DFT results

## AuNb3 [Pm-3n]
WC results
V/N: 18 Å³ per atom
experiment: volume = 17.66 Å³/atom (diffraction)

## V3W5 [Im-3m], in the unit cell of Nb3W5
r2SCAN+SOC results
theoretical bandgap energy: 0.0 eV

## CuCdAlTe3 [Cm]
DFT-PBEsol results
minimum optical phonon frequency ω_min at the Γ point (imaginary modes negative): 39.90 cm-1
Tr(κ_L)/3 at room temperature: 6.132 W m-1 K-1
average lattice thermal conductivity of the isotopically pure crystal at room temperature: 6.232 W m-1 K-1

## Ca3SeTe2 [Immm]
DFT-PBEsol results
remark: without LO-TO splitting
maximum zone-center phonon frequency (no LO-TO splitting): 197 cm-1

## Cd3SSe4Zn2 [Imm2], -0.75% equibiaxial strain in (001)
DFT-PBEsol results
V/N: 25 Å³ per atom

## RuPt [P4/nmm]
SevenNet-0 (machine-learned potential) results
minimum optical phonon frequency ω_min at the Γ point (imaginary modes negative): 63.52 cm-1

## CsInTe2 [C2]
PET-OMAD-S (machine-learned potential) results
V/N: 49 Å³ per atom
experiment: CsInTe2 (C2/c): volume = 42.56 Å³/atom (293 K, diffraction)

## Ba3Ca [P4/mmm], in the unit cell of Ba3Sr
hybrid DFT (HSE06) results
remark: doubtful: the average over energy may be far from the value at the Fermi level itself, and can even change the other way
density of states within about 0.2 eV of the Fermi energy: 1.271 states/eV per atom

## BrO6PtRb [P312]
SevenNet-0 (machine-learned potential) results
V/N: 17 Å³ per atom

## Au4Si [I-42m], -1.5% axial strain in the [110] direction
PET-OMat-S (machine-learned potential) results
remark: without LO-TO splitting
maximum zone-center phonon frequency (no LO-TO splitting): 297 cm-1

## AlGa3PSb3 [Cm]
DFT-PBEsol results
Hill shear modulus: 33.24 GPa
modulus of elasticity (Hill average): 83.68 GPa
Poisson's ratio (Voigt–Reuss–Hill average): 0.259
theoretical Vickers hardness (H_v, empirical model): 5.019 GPa
longitudinal wave velocity of the polycrystalline aggregate: 4.527 km s⁻¹
transverse sound velocity v_t of the polycrystalline aggregate: 2.583 km s⁻¹

## CoGe2Hf [P4/nmm], +3% equibiaxial strain in (110)
hybrid DFT (HSE06) results
remark: doubtful: the k-mesh, or the interpolation on it, may be too coarse
density of states within about 0.2 eV of the Fermi energy: 0.296 states/eV per atom

## Se4Sn2Te2V [C2/m]
r2SCAN+SOC results
remark: not the ground state
theoretical bandgap energy: 0.0 eV

## MoN6Ta5 [P-6]
N12 results
ΔH_f: -0.9 eV atom⁻¹

## BaNiO8Si2Sr2 [P-3m1]
DFT-PBEsol results
second-order elastic constant C44: 54.30 GPa
largest on-site spin moment: 1.636 μB
Poisson's ratio (Voigt–Reuss–Hill average): 0.269
longitudinal wave velocity of the polycrystalline aggregate: 6.180 km s⁻¹
transverse sound velocity v_t of the polycrystalline aggregate: 3.476 km s⁻¹
Debye temperature derived from elastic moduli: 492.4 K

## B4Ca2Cu2Rh3 [Fmmm]
DFT (r2SCAN) results
density of states within about 0.4 eV of the Fermi energy: 0.348 states/eV per atom

## La3PS2 [Immm]
hybrid DFT (HSE06) results
Debye temperature derived from elastic moduli: 331.9 K

## KLi2F3 [Immm], +0.8% biaxial strain in the (010) plane
rSCAN results
theoretical E_g^dir: 7.944 eV

## sphalerite-type cadmium(II) selenide, -3% equibiaxial strain in (111)
DFT (LDA) results
energy relative to the unstrained structure: 14.96 meV atom⁻¹
average in-plane stress (tensile positive): -2.892 GPa

## At3CsKRb [C2/m]
optB88-vdW results
m_e*: 0.28 m0

## CsCuMgSe2 [Cmme]
DFT-PBEsol results
ΔH_f: -0.9 eV atom⁻¹

## ClI2Y [C2/m]
rVV10 results
m_e*: 1.19 m0

## BCuPt2 [Imma]
DFT (r2SCAN) results
mass density: 15.11 g cm⁻³
mean NN distance: 2.124 Å
unit-cell edge length a: 5.466 Å
lattice parameter b: 7.229 Å
unit-cell parameter c: 5.167 Å
first-shell ⟨d⟩ at the Cu site: 2.103 Å

## 1T-SnSe2 [P-3m1], -1% uniaxial strain along [0001]
r2SCAN+D3(BJ) results
minimum optical phonon frequency ω_min at the Γ point (imaginary modes negative): 124.6 cm-1
Tr(κ_L)/3 at room temperature: 6.745 W m-1 K-1
κ_ph(300 K) perpendicular to the c axis: 9.234 W m-1 K-1
κ_L,c(300 K): 1.765 W m-1 K-1
average lattice thermal conductivity of the isotopically pure crystal at room temperature: 6.869 W m-1 K-1
experiment: unstrained SnSe2 (P-3m1): thermal conductivity = 6.9 W/(m K) (single crystal, in the basal plane, 300 K, laser flash), thermal conductivity = 0.9 W/(m K) (single crystal, along c, 300 K, laser flash)